[DFT (PBE)] Cr3S4-type tricobalt tetraselenide: net moment = 0.19 μB per atom
[HSE06 hybrid DFT] RbBa2Nb3O10 (space group P1): net moment = 0.00 μB per atom
[r²SCAN+rVV10] BaLaCuS3 (space group Cmcm): net moment = 0.00 μB per atom
[r2SCAN meta-GGA] Na2HgPb (space group Cmcm): net moment = 0.00 μB per atom
[r²SCAN+U] BaCo2F6 (space group Fm-3m, No. 225): net moment = 0.00 μB per atom
[r2SCAN meta-GGA] Li2NCl2 (space group I4/mmm): net moment = 0.00 μB per atom
[r²SCAN+U] Sr2FeRuO6 (space group R-3): net moment = 0.00 μB per atom
[r2SCAN meta-GGA] Li5CuS3 (space group Cccm, No. 66): net moment = 0.00 μB per atom
[r2SCAN meta-GGA] Lu3TaO7 (space group C2221, No. 20): net moment = 0.00 μB per atom
[rev-vdW-DF2] RbKO (space group R-3m, No. 166): net moment = 0.00 μB per atom
[r²SCAN+rVV10] Fe4Br3F5 (space group P1, No. 1): net moment = 0.00 μB per atom
[DFT (PBE)] MoOsB (space group Pnma, No. 62): net moment = 0.00 μB per atom
[r²SCAN+U+rVV10] KMnOCl2 (space group P4/mmm, No. 123): net moment = 0.00 μB per atom
[r2SCAN meta-GGA] ZnGeAs2 (space group P-4m2): net moment = 0.00 μB per atom
[DFT (PBE)] Ta4VSiB2 (space group I4/mcm, No. 140): net moment = 0.00 μB per atom
[r2SCAN meta-GGA] Fe5Rh7 (space group P4/mmm, No. 123): net moment = 2.04 μB per atom
[r²SCAN+rVV10] Ti2NbCu (space group P4/mmm): net moment = 0.00 μB per atom
[r²SCAN+rVV10] Rb2CoO2 (space group I4/mmm, No. 139) (remark: the magnetic order is undecided): net moment = 0.00 μB per atom
[r2SCAN meta-GGA] hexagonal Laves phase FeBe2: net moment = 0.71 μB per atom [experiment: net moment 0.647 μB/atom (at 5 K, by magnetisation measurements)]
[r²SCAN+rVV10] CsMn2SnAs3 (space group Pmm2): net moment = 0.02 μB per atom
[DFT (PBE)] KNa2CuO2 (space group I4mm, No. 107): net moment = 0.00 μB per atom
[r²SCAN+D4] LaAlCO (space group P4/nmm): net moment = 0.00 μB per atom
[HSE06+D3] CsWF6 (space group R-3, No. 148): net moment = 0.00 μB per atom
[r2SCAN meta-GGA] Ge (space group P43212): net moment = 0.00 μB per atom